Simulation summary

PBE+D3(BJ) run on W4Se7Te [P3m1, #156], under biaxial strain of +3% in the (0001) plane finished: length of lattice vector a = 3.406 Å, unit-cell parameter c = 25.53 Å, ρ = 9.166 g/cm^3, average nearest-neighbour interatomic distance = 2.573 Å, shortest bond length from Te to its first coordination sphere = 2.718 Å, longest Te–neighbour distance in the first coordination sphere = 2.718 Å
PBE+U run on RbMn3As5O19 [Cm] finished: length of lattice vector a = 9.230 Å, b = 14.52 Å, unit-cell parameter c = 6.368 Å, angle between the a and c axes of the conventional cell = 100.6 °
PBEsol run on rhenium boride Re3B [Cmcm, #63], uniaxial [100] strain of -0.5% finished: length of lattice vector a = 2.868 Å, b = 9.353 Å, unit-cell parameter c = 7.291 Å, ρ = 19.34 g/cm^3, average nearest-neighbour interatomic distance = 2.220 Å, shortest bond length from B to its first coordination sphere = 2.207 Å [lab value: Re3B (Cmcm): a = 2.89, b = 9.313, c = 7.258 Å (diffraction, on the paper's own axes); unstrained Re3B (Cmcm): density = 19.355 g/cm³ (X-ray)]
PBEsol run on alpha-copper indium diselenide, under biaxial strain of +0.75% in the (001) plane finished: length of lattice vector a = 5.810 Å, unit-cell parameter c = 11.49 Å, ρ = 5.758 g/cm^3, average nearest-neighbour interatomic distance = 2.456 Å, shortest bond length from Se to its first coordination sphere = 2.400 Å, longest Se–neighbour distance in the first coordination sphere = 2.623 Å [lab value: unstrained CuInSe2 (chalcopyrite, I-42d): a = 5.789, c = 11.612 Å (298 K), density = 5.89 g/cm³]
PBE run on intermetallic CoAgAl [Pm, #6], 2.5 GPa finished: length of lattice vector a = 4.940 Å, b = 5.286 Å, unit-cell parameter c = 6.609 Å, ρ = 7.542 g/cm^3, average nearest-neighbour interatomic distance = 2.500 Å, mean bond length between the Ag site and its 13 nearest neighbours = 2.765 Å
PBEsol run on LaAlO3 [Imma], at 4.5 GPa finished: length of lattice vector a = 5.300 Å, b = 7.484 Å, unit-cell parameter c = 5.322 Å, ρ = 6.729 g/cm^3, average nearest-neighbour interatomic distance = 1.997 Å, shortest bond length from Al to its first coordination sphere = 1.883 Å [lab value: LaAlO3 (pseudocubic perovskite, R-3c) at ambient pressure: density = 6.51 g/cm³ (single crystal, 298 K)]
PBEsol run on rammelsbergite (nickel diarsenide), uniaxial [010] strain of +1.2% finished: length of lattice vector a = 4.709 Å, b = 5.823 Å, unit-cell parameter c = 3.521 Å, ρ = 7.175 g/cm^3, average nearest-neighbour interatomic distance = 2.344 Å, shortest bond length from Ni to its first coordination sphere = 2.344 Å [lab value: NiAs2 (Pnnm): a = 4.758, b = 5.795, c = 3.544 Å (diffraction, on the paper's own axes); unstrained NiAs2 (rammelsbergite, Pnnm): density = 7.1 g/cm³]
PBE run on intermetallic Ag5CuGaSn [Pmm2, #25] finished: length of lattice vector a = 4.678 Å, b = 5.956 Å, unit-cell parameter c = 5.088 Å, ρ = 9.270 g/cm^3, average nearest-neighbour interatomic distance = 2.841 Å, shortest bond length from Ga to its first coordination sphere = 2.813 Å
PBE run on cubic BTO, under biaxial strain of +1% in the (111) plane finished: length of lattice vector a = 4.050 Å, ρ = 5.832 g/cm^3, average nearest-neighbour interatomic distance = 2.190 Å, shortest bond length from Ti to its first coordination sphere = 2.025 Å, longest Ti–neighbour distance in the first coordination sphere = 2.025 Å, strain perpendicular to the (111) plane = -0.502 % [lab value: unstrained BaTiO3 (cubic perovskite, Pm-3m): a = 4.012 Å (phase stable above 393 K); unstrained BaTiO3 (cubic, Pm-3m): density = 6.017 g/cm³ (above 393 K)]
PBE run on In5Bi [R-3m] finished: length of lattice vector a = 5.199 Å, unit-cell parameter c = 25.42 Å, ρ = 6.554 g/cm^3, average nearest-neighbour interatomic distance = 3.111 Å
PBE run on rubidium copper manganese nitride RbCuMnN2 [P-4m2, #115], 6 GPa finished: length of lattice vector a = 3.532 Å, unit-cell parameter c = 6.173 Å, ρ = 5.003 g/cm^3, average nearest-neighbour interatomic distance = 2.143 Å, shortest bond length from Mn to its first coordination sphere = 1.972 Å, longest Mn–neighbour distance in the first coordination sphere = 1.972 Å
PBE run on niobium molybdenum vanadium oxide NbMoV2O8 [Pmmm, #47], under biaxial strain of -0.8% in the (001) plane finished: length of lattice vector a = 2.900 Å, b = 6.616 Å, unit-cell parameter c = 6.779 Å, ρ = 5.346 g/cm^3, average nearest-neighbour interatomic distance = 1.965 Å, shortest bond length from Nb to its first coordination sphere = 1.978 Å
PBEsol run on copper chromium disulfide [R-3m, #166], uniaxial [0001] strain of -2% finished: length of lattice vector a = 3.502 Å, unit-cell parameter c = 19.88 Å, ρ = 4.238 g/cm^3, average nearest-neighbour interatomic distance = 2.163 Å, shortest bond length from S to its first coordination sphere = 2.097 Å, longest S–neighbour distance in the first coordination sphere = 2.360 Å [lab value: unstrained CuCrS2 (rhombohedral, R-3m): a = 3.482, c = 18.686 Å]
PBE run on potassium nickel gold germanide K4NiAu6Ge2 [R-3m, #166] finished: length of lattice vector a = 6.644 Å, unit-cell parameter c = 26.90 Å
PBEsol run on magnesium zinc sulfide MgZn3S4 [P3m1, #156], under biaxial strain of +0.75% in the (0001) plane finished: length of lattice vector a = 3.860 Å, unit-cell parameter c = 12.53 Å, ρ = 3.581 g/cm^3, average nearest-neighbour interatomic distance = 2.336 Å, shortest bond length from Mg to its first coordination sphere = 2.400 Å, longest Mg–neighbour distance in the first coordination sphere = 2.455 Å
PBE run on titanium [Fm-3m, #225] finished: length of lattice vector a = 4.109 Å, ρ = 4.584 g/cm^3, average nearest-neighbour interatomic distance = 2.905 Å [lab value: Ti (fcc, Fm-3m): a = 4.02 Å (film, nanostructure, nanocrystalline, initial growth stage, ion-beam sputtered); Ti (α (hcp), P63/mmc): density = 4.54 g/cm³ (293 K)]
PBE+D3(BJ) run on hafnium platinum sulfide HfPtS4 [P2/m, #10], uniaxial [100] strain of -1.5% finished: length of lattice vector a = 5.549 Å, b = 3.595 Å, unit-cell parameter c = 5.876 Å, ρ = 7.115 g/cm^3, average nearest-neighbour interatomic distance = 2.441 Å, shortest bond length from Pt to its first coordination sphere = 2.414 Å
PBE+D3(BJ) run on BiSbSeTe2 [R3m], at 1.5 GPa finished: length of lattice vector a = 4.207 Å, unit-cell parameter c = 29.03 Å, ρ = 7.445 g/cm^3, average nearest-neighbour interatomic distance = 3.000 Å, shortest bond length from Sb to its first coordination sphere = 2.977 Å, longest Sb–neighbour distance in the first coordination sphere = 2.985 Å
PBE+D3(BJ) run on Ga8Te3Se3S2 [P3m1] finished: length of lattice vector a = 3.851 Å, unit-cell parameter c = 32.05 Å, ρ = 5.009 g/cm^3, average nearest-neighbour interatomic distance = 2.479 Å
PBE run on barium titanium tin oxide Ba2TiSnO6 [Pmm2, #25] finished: length of lattice vector a = 4.101 Å, b = 8.153 Å, unit-cell parameter c = 4.179 Å, ρ = 6.384 g/cm^3, average nearest-neighbour interatomic distance = 2.153 Å
rev-vdW-DF2 run on CuFeOS [P4/nmm, #129] finished: length of lattice vector a = 3.835 Å, unit-cell parameter c = 7.579 Å, ρ = 4.990 g/cm^3, average nearest-neighbour interatomic distance = 2.156 Å [lab value: a = 3.822, c = 8.645 Å (296 K, diffraction)]
PBE run on NaLiI6O16 [P-4, #81], 5 GPa finished: length of lattice vector a = 7.667 Å, unit-cell parameter c = 5.649 Å, ρ = 5.238 g/cm^3, average nearest-neighbour interatomic distance = 1.898 Å, shortest bond length from Na to its first coordination sphere = 2.252 Å, longest Na–neighbour distance in the first coordination sphere = 2.252 Å
r²SCAN+D3(BJ) run on Ga4TeSe3 [P2/m], +4.5% biaxial strain in the (001) plane finished: length of lattice vector a = 6.921 Å, b = 4.017 Å, unit-cell parameter c = 15.95 Å, ρ = 4.819 g/cm^3, average nearest-neighbour interatomic distance = 2.495 Å, shortest bond length from Te to its first coordination sphere = 2.662 Å
rev-vdW-DF2 run on Ge2SbAsTe5 [P3m1, #156], under biaxial strain of -1.5% in the (0001) plane finished: length of lattice vector a = 4.149 Å, unit-cell parameter c = 17.16 Å, ρ = 6.359 g/cm^3, average nearest-neighbour interatomic distance = 2.940 Å, shortest bond length from As to its first coordination sphere = 2.851 Å, longest As–neighbour distance in the first coordination sphere = 3.032 Å
PBE run on terbium praseodymium iron silicide TbPrFe2Si4 [Immm, #71] finished: length of lattice vector a = 4.097 Å, b = 8.638 Å, unit-cell parameter c = 15.68 Å
PBE run on niobium dioxide [Pbca, #61], under biaxial strain of +2% in the (001) plane finished: length of lattice vector a = 5.113 Å, b = 5.423 Å, unit-cell parameter c = 9.723 Å, ρ = 6.155 g/cm^3, average nearest-neighbour interatomic distance = 2.085 Å, shortest bond length from O to its first coordination sphere = 2.048 Å [lab value: unstrained NbO2 (I41/a): density = 5.9 g/cm³ (single crystal, 293 K)]
PBEsol run on molybdenum phosphide [P6_3/mmc, #194], uniaxial [1-100] strain of +3% finished: length of lattice vector a = 3.271 Å, unit-cell parameter c = 12.64 Å, ρ = 7.335 g/cm^3, average nearest-neighbour interatomic distance = 2.440 Å, shortest bond length from P to its first coordination sphere = 2.435 Å, longest P–neighbour distance in the first coordination sphere = 2.466 Å [lab value: unstrained MoP (P-6m2): density = 7.34 g/cm³]
r²SCAN run on scandium thallium sulfide ScTlS2 [P6_3/mmc, #194] finished: length of lattice vector a = 3.785 Å, unit-cell parameter c = 14.96 Å, ρ = 5.607 g/cm^3, average nearest-neighbour interatomic distance = 2.750 Å, shortest bond length from Tl to its first coordination sphere = 3.192 Å, longest Tl–neighbour distance in the first coordination sphere = 3.192 Å [lab value: a = 3.761, c = 14.942 Å (powder)]
PBE run on barium zirconium titanium oxide Ba2ZrTiO6 [Pmm2, #25] finished: length of lattice vector a = 4.139 Å, b = 8.186 Å, unit-cell parameter c = 4.215 Å, ρ = 5.927 g/cm^3, average nearest-neighbour interatomic distance = 2.156 Å, shortest bond length from Ti to its first coordination sphere = 1.820 Å
PBE run on intermetallic ScFe3Co8Ga4 [R-3m, #166] finished: length of lattice vector a = 4.081 Å, unit-cell parameter c = 40.20 Å
PBEsol run on hexagonal sodium antimonide [P6_3/mmc, #194] finished: length of lattice vector a = 5.316 Å, unit-cell parameter c = 9.455 Å, ρ = 2.738 g/cm^3, average nearest-neighbour interatomic distance = 3.107 Å, shortest bond length from Sb to its first coordination sphere = 3.069 Å, longest Sb–neighbour distance in the first coordination sphere = 3.453 Å [lab value: a = 5.36, c = 9.5 Å (α, hexagonal), density = 2.67 g/cm³ (hexagonal, calculated density)]
PBEsol run on hafnium zirconium nitride HfZr5N6 [C2/m, #12], under biaxial strain of +2% in the (100) plane finished: length of lattice vector a = 17.04 Å, b = 3.174 Å, unit-cell parameter c = 5.671 Å, ρ = 8.256 g/cm^3, average nearest-neighbour interatomic distance = 2.266 Å, shortest bond length from Zr to its first coordination sphere = 2.271 Å